Computed values

Q: What does r2SCAN-L give for O6 Ra2 Sb1 Sc1 (Fm-3m)?
A: The computed width of the largest electronic gap close to EF is 3.541 eV and the computed HOMO-LUMO gap is 3.541 eV.

Task: estimate the HSE result for a two-dimensional (2D) nanosheet of At4 Mg1 Sn1.
Answer: computed width of the largest electronic gap close to EF 2.389 eV and computed HOMO-LUMO gap 2.389 eV

Task: estimate the r2SCAN+D3(BJ) result for As1 Sr1 (P-6m2).
Answer: computed width of the largest electronic gap close to EF 0.221 eV and computed HOMO-LUMO gap 0.221 eV

Q: What does HSE give for a neutral vacancy on the lithium sublattice (site 1 of 2) in Ca1 Li2 Te4 Th1 (P2/m) (supercell size: 32 atoms)?
A: The computed width of the largest electronic gap close to EF is 1.549 eV and the computed HOMO-LUMO gap is 0.000 eV.

Task: estimate the HSE result for O8 Pb1 Zr3 (I-42m).
Answer: computed width of the largest electronic gap close to EF 3.839 eV and computed HOMO-LUMO gap 3.839 eV

Q: What does HSEsol give for O1 Sr1 Te1 Zn1 (P63mc)?
A: The computed width of the largest electronic gap close to EF is 2.775 eV and the computed HOMO-LUMO gap is 2.775 eV.

Q: What does r²SCAN give for Ca1 In2 O6 Sn1 (R3)?
A: The computed width of the largest electronic gap close to EF is 2.353 eV and the computed HOMO-LUMO gap is 2.353 eV.

Q: What does HSE give for scandium-site lithium in zircon-type ScVO4 (I41/amd) (1/6 substitution)?
A: The computed width of the largest electronic gap close to EF is 3.134 eV, the computed HOMO-LUMO gap is 0.385 eV and the max. atomic spin moment ms is 0.430 μ_B.
Measurements on undoped ScVO4 (I41/amd) find an optical gap of 3.49 eV (77 K, lowest band of the luminescence excitation spectrum).

Task: estimate the LDA result for indium-site tin (site 2 of 2) in Al3 B2 In3 N8 (Cmm2) (1/6 substitution).
Answer: computed width of the largest electronic gap close to EF 0.722 eV and computed HOMO-LUMO gap 0.000 eV

Q: What does HSE give for Cl substituting for O in BaTaRhO6 (P312) (5.56% Cl) (remark: doubtful: the cell isn't fully relaxed)?
A: The computed width of the largest electronic gap close to EF is 1.572 eV, the computed HOMO-LUMO gap is 1.572 eV, the total magnetization of the cell is 5 μ_B and the max. atomic spin moment ms is 1.043 μ_B.

Task: estimate the HSE result for a neutral native oxygen interstitial in Ir1 O4 Rb4 (I4/m) (supercell size: 36 atoms) (remark: not the ground state).
Answer: computed width of the largest electronic gap close to EF 1.744 eV, computed HOMO-LUMO gap 1.744 eV, total magnetization of the cell 12 μ_B and max. atomic spin moment ms 1.456 μ_B

Q: What does CAM-B3LYP give for As substituting for Ga in chalcopyrite CuGaTe2 (I-42d) (1 in 8)?
A: The computed width of the largest electronic gap close to EF is 3.171 eV and the computed HOMO-LUMO gap is 3.171 eV.
Experiment gives undoped CuGaTe2 (chalcopyrite, I-42d) a band gap of 1.18 eV.

Task: estimate the r2SCAN+D3(BJ)-ATM result for I substituting for Te (site 5 of 6) in Cd3Zn5Te8 (Pmm2) (1 in 16).
Answer: computed width of the largest electronic gap close to EF 1.451 eV and computed HOMO-LUMO gap 0.000 eV

Q: What does DSH give for oxygen-site carbon in O4 V1 Y1 (I41/amd) (1/24 substitution)?
A: The computed width of the largest electronic gap close to EF is 4.047 eV, the computed HOMO-LUMO gap is 4.047 eV, the total magnetization of the cell is 2 μ_B and the max. atomic spin moment ms is 0.963 μ_B.
When undoped O4 V1 Y1 (I41/amd) is measured, the band gap is 3.78 eV (optical absorption).

Task: estimate the HSE result for a neutral native zirconium interstitial in Hf2 O8 Ti1 Zr1 (P-42m) (supercell size: 24 atoms).
Answer: computed width of the largest electronic gap close to EF 2.996 eV and computed HOMO-LUMO gap 1.831 eV

Task: estimate the GGA-PBEsol result for a neutral vacancy on the nitrogen sublattice (4-fold site) in Ge1 N4 Si1 Zr1 (I212121) (supercell size: 28 atoms) (remark: doubtful).
Answer: computed width of the largest electronic gap close to EF 0.797 eV

Task: estimate the HISS result for Al6 As1 In2 Sb7 (P3m1).
Answer: computed width of the largest electronic gap close to EF 0.821 eV and computed HOMO-LUMO gap 0.821 eV

Q: What does HLE17 give for oxygen-site arsenic (1-fold site) in shcherbinaite (V2O5) (1/20 substitution)?
A: The computed width of the largest electronic gap close to EF is 0.760 eV and the computed HOMO-LUMO gap is 0.000 eV.
Experimentally, undoped V2O5 (Pmmn) has a band gap of 2.2 eV.

Task: estimate the B1WC result for a neutral Te-on-Pb antisite (next to 3 Se and 3 Te) in Pb4SSeTe2 (R-3m) (32-atom cell).
Answer: computed width of the largest electronic gap close to EF 0.888 eV and computed HOMO-LUMO gap 0.888 eV

Task: estimate the HSE result for a neutral vacancy on the selenium sublattice (next to 4 Ca) in Ba1 Ca2 Se4 Zn1 (Cmcm) (supercell size: 32 atoms) (remark: doubtful: the moment doesn't fit the electron count, so bands are partly filled on this k-mesh).
Answer: computed width of the largest electronic gap close to EF 1.662 eV, computed HOMO-LUMO gap 0.000 eV, total magnetization of the cell 0.750 μ_B and max. atomic spin moment ms 0.026 μ_B

Task: estimate the HSE result for a neutral vacancy on the sulfur sublattice (site 2 of 3) in Al1 Li5 S4 (P21/m) (supercell size: 40 atoms).
Answer: computed width of the largest electronic gap close to EF 3.163 eV and computed HOMO-LUMO gap 3.163 eV

Q: What does PBE0 give for Na4 O4 Ti1 (P-1)?
A: The computed width of the largest electronic gap close to EF is 5.693 eV and the computed HOMO-LUMO gap is 5.693 eV.

Q: What does HISS give for a two-dimensional (2D) nanosheet of Bi2 In3 Sb1 Te9?
A: The computed width of the largest electronic gap close to EF is 0.751 eV and the computed HOMO-LUMO gap is 0.751 eV.

Task: estimate the HSE result for a neutral B vacancy (site 2 of 2) in HgB4O7 (Pmn21) (48-atom cell) (remark: doubtful).
Answer: computed width of the largest electronic gap close to EF 1.148 eV, computed HOMO-LUMO gap 1.148 eV, total magnetization of the cell 1.003 μ_B and max. atomic spin moment ms 0.640 μ_B

Task: estimate the evGW0@r2SCAN result for Se substituting for Te (next to 1 Ag and 2 In) in AgIn5Te8 (P-42m) (1 in 16).
Answer: computed width of the largest electronic gap close to EF 1.046 eV and computed HOMO-LUMO gap 1.046 eV
Experiment gives undoped AgIn5Te8 (P-42m) a band gap of 1.11 eV (optical).

Task: estimate the DD-r2SCANH result for copper-site silver in CuC4NH3I (P-1) (1/4 substitution).
Answer: computed width of the largest electronic gap close to EF 2.527 eV and computed HOMO-LUMO gap 2.527 eV
As measured, undoped CuC4NH3I (P-1) has an optical gap of 2.28 eV (powder, diffuse reflectance).

Task: estimate the optB88-vdW result for Ag1 O2 Sr1 (C2/m).
Answer: computed width of the largest electronic gap close to EF 0.695 eV and computed HOMO-LUMO gap 0.695 eV

Task: estimate the HSE result for argyrodite Li6PO5Cl.
Answer: computed width of the largest electronic gap close to EF 7.287 eV and computed HOMO-LUMO gap 7.287 eV

Task: estimate the DD-RSH-CAM result for K2 N4 Ti1 W1 (I-4).
Answer: computed width of the largest electronic gap close to EF 3.535 eV and computed HOMO-LUMO gap 3.535 eV

Task: estimate the HSE result for ilmenite-type ZnSiO3 (R-3).
Answer: computed width of the largest electronic gap close to EF 5.926 eV and computed HOMO-LUMO gap 5.926 eV

Q: What does AM05 give for sulfur-site chlorine in Cu2 S2 Se2 Si1 Zn1 (C2) (Cl doping level: 6.25%) (remark: doubtful: the cells may differ in a second way, such as a distortion that only some of them made, so their differences needn't come from the stated change)?
A: The computed width of the largest electronic gap close to EF is 0.840 eV.

Q: What does HSE give for bromine-site tellurium (site 2 of 5) in Br9 Cs1 Hf2 (P2/c) (1/36 substitution)?
A: The computed width of the largest electronic gap close to EF is 1.457 eV, the computed HOMO-LUMO gap is 1.457 eV, the total magnetization of the cell is 1 μ_B and the max. atomic spin moment ms is 0.548 μ_B.